formula, symmetry, case, theory, remark, result, expt.
Sm6Ni20As13, P-6, -, "r²SCAN+rVV10, from the Fermi surface", -, mean intraband plasma frequency 2.01 eV, -
Al₂Si₂O₇, P1̄, -, DFT-HSE06, -, theoretical Eg (direct) 7.28 eV; ρ_calc 3.21 g/cm³; energy relative to the most stable decomposition products 47 meV atom⁻¹, Al2Si2O7 (metakaolinite): density = 2.6 g/cm³ (298 K)
Sr₂SiB₂O₇, P2₁, spin-paired calculation, DFT-r2SCAN, -, atomic volume 11.1 Å3/atom, -
CuW₂O₆, R32, -, DFT-r2SCAN, -, magnetic moment per atom 0.00 Bohr magnetons per atom, -
Hf₃TaWReB₄, Pm, -, "r²SCAN, harmonic", -, "softest optical mode frequency at the Γ point (r2SCAN, negative for an unstable mode) 126 cm-1; largest vibrational wavenumber at the Brillouin-zone centre (r2SCAN, LO shift omitted) 635 cm-1; lowest wavenumber of the cell-doubling phonons calculated with r2SCAN (negative if imaginary) 87 cm-1; most negative vibrational frequency with the r2SCAN meta-GGA (0 if all frequencies are real) 0 cm-1; highest lattice vibrational frequency from the r2SCAN meta-GGA 637 cm-1; centre of gravity of the r²SCAN vibrational density of states 311 cm-1", -
Sb₄O₅Cl₂, P2₁/c, -, DFT-HSE06, -, theoretical band-gap energy 3.52 eV, "band gap = 3.4 eV (powder, UV-vis absorption edge)"
Na₅CuSb₂, R3̄m, "carriers: holes, per-atom: 0.05", DFT-r2SCAN, -, "superconducting critical temperature Tc at a hole concentration of 0.05 per atom in r2SCAN 0.0 K; Tc (anisotropic, r2SCAN, 0.05 holes/atom) 0.0 K; EPC constant λ at a p-type doping level of 0.05 holes/atom (r2SCAN) 0.19; logarithmic average frequency of the Eliashberg function α²F(ω) from r2SCAN with 0.05 doped holes per atom 10.4 meV", -
LiCoBeSi, F4̄3m, "(110)-oriented surface, spin-paired calculation", DFT-r2SCAN, -, vacuum work function 3.75 eV, -
LiVO3, P21/c, -, DFT-r2SCAN, -, high-frequency dielectric constant ε∞ 3.63; frequency of the lowest Γ-point optical mode 50 cm-1; top of the phonon spectrum at Γ with the LO–TO correction applied 1038 cm-1; mean polar phonon frequency 204 cm-1, -
AlGeBO₅, Pnnm, temperature: 300, DFT-r2SCAN, -, "c-axis phonon thermal conductivity κph at room temperature (Boltzmann transport equation, r²SCAN meta-GGA) 23.11 W/m·K", -
boron oxide, Pbcn, (100)-oriented surface, DFT-r2SCAN, -, surface energy 0.76 J/m², B2O3 (phase not stated): mean surface energy = 0.096 J/m² (solid)
MgHg₂In₆P₅S₄, I4̄m2, -, r²SCAN+rVV10, -, E_f -0.46 eV atom⁻¹, -
lanthanum metaborate, Pca2₁, temperature: 300, "Boltzmann equation in PET-MAD, on a structure that the potential relaxed and DFT didn't", -, "average κL at room temperature (MLIP, BTE) 5.78 W/m·K; directionally averaged lattice thermal conductivity κL of the isotopically pure crystal at room temperature from the phonon BTE with an ML potential 5.84 W/m·K; avg. phonon linewidth/frequency (300 K, BTE, ML potential) 1.02 %; wave-like tunneling fraction of κL at room temperature from the Boltzmann transport equation with a machine learning potential 8.28 %; τ_4ph⁻¹/τ_tot⁻¹ for heat-carrying phonons at room temperature (machine-learned potential, Boltzmann equation) 3.0 %; thermal-conductivity-weighted median phonon mean free path at room temperature from the BTE with a machine-learning interatomic potential 19.4 nm", -
melilite-type Na₂LiBe₂F₇, -, -, "r²SCAN, of the electrons alone, at long wavelengths", -, Δn 0.003; real part of the refractive index 1.334, -
Ti3TaN4, Pm-3m, -, "r²SCAN, from the Fermi surface", -, mean intraband plasma frequency 8.55 eV, -
K₂AgAu₂, Imm2, -, r²SCAN+rVV10, -, photon-energy span of the hyperbolic band 1.22 eV; C* 2; lightness L* 75; a* (redness/greenness) -2; CIE 1976 colour parameter b* 0.0; lowest plasma energy Ep over electric-field directions 2.72 eV, -
MgNi₃O₄, Pm3̄m, "temperature: 300, grain: 20", Boltzmann equation in r²SCAN+U, without scattering by spins, "r2SCAN+U BTE lattice thermal conductivity κ_lat at room temperature, averaged over x, y and z 45.97 W/m·K; κ_lat along the lowest-conductivity axis (T = 300 K, BTE, r²SCAN+U) 45.97 W/m·K; κL,max/κL,min at room temperature from the r²SCAN+U phonon BTE 1.00; κl,avg at room temperature and grain size d = 20 nm from r²SCAN+U 8.7 W/m·K", -
CuGaAlF₇, Cc, -, DFT-HSE06, -, theoretical Eg (direct) 3.40 eV; theoretical fundamental gap including spin–orbit effects 3.37 eV, -
Cu₆GeSi, Fm3̄m, -, isotropic Eliashberg theory in r²SCAN, -, superconducting transition temperature from isotropic Eliashberg theory 0.0 K, -
RbCa₂Y₃In₂Te₈, C2/m, -, DFT-r2SCAN, -, bulk elastic modulus 35 GPa, -
Cu3Au, I4/mmm, -, DFT-r2SCAN, -, G 45 GPa; Young's modulus E 123 GPa, "Cu3Au (fcc, Fm-3m): Young's modulus = 114.74 GPa (polycrystal)"
wurtzite boron arsenide, -, "temperature: 300, carriers: holes, doping: 19", AMSET in r²SCAN with spin-orbit coupling, -, AMSET thermopower at room temperature for 10¹⁹ cm⁻³ hole doping 230 μV/K, -
V4NiB4, C2/m, -, DFT-r2SCAN, -, E_f -0.77 eV atom⁻¹, -
Ca₆La₆ScGa₆Al₆Hf₆SbO₄₈, P1, -, TASK, -, theoretical offset of the lowest direct gap above the band gap from the TASK meta-GGA 0.05 eV, -
Ta₄ReC₄, I4/m, spin-orbit: if heavy, "Eliashberg theory (on r²SCAN's linear response, with PBEsol's spin-orbit correction)", -, "superconducting transition temperature from isotropic Eliashberg theory 5.6 K; anisotropic Eliashberg Tc (r2SCAN, with any spin-orbit correction) 5.6 K; electron-phonon coupling strength 0.79; logarithmic average phonon frequency ω_log in r2SCAN, including any spin-orbit correction 15.4 meV; linear specific heat coefficient γel (r2SCAN, incl. any SOC correction) 10.75 mJ/(mol K²); defect-free London length λL calculated with r2SCAN, including the spin-orbit correction if any 63 nm", -
La₁₆Al₁₅SbO₄₈, R3, -, DFT-r2SCAN, -, magnetic moment per atom 0.00 Bohr magnetons per atom, -
Ag₂CuTaS₄, P4̄2m, -, DFT-HSE06, -, magnetic moment per atom 0.00 Bohr magnetons per atom, -
CaInB3O7, Cmm2, -, DFT-r2SCAN, -, ρ_calc 4.60 g/cm³; cohesive energy 6.20 eV atom⁻¹, -
CaMo₃Tc₃Ge₆, P6mm, -, DFT-r2SCAN, -, ρ_calc 8.20 g/cm³; cohesive energy 4.83 eV atom⁻¹; density of states at the Fermi level 0.569 per eV per atom, -
Li₂MgGe₂Te₄, R3̄m, -, r²SCAN+rVV10, -, E_f -0.55 eV atom⁻¹, -
Sc₂SbAs, R3̄m, spin-orbit: if heavy, "Ziman's formula (on r²SCAN's electron-phonon coupling, with PBEsol's spin-orbit correction)", -, "d ln ρe-ph/dT at room temperature (r2SCAN, SOC-corrected where applicable) 0.379 % per K", -
K3B2As3, Cmcm, -, DFT-HSE06, -, E_f -0.25 eV atom⁻¹, -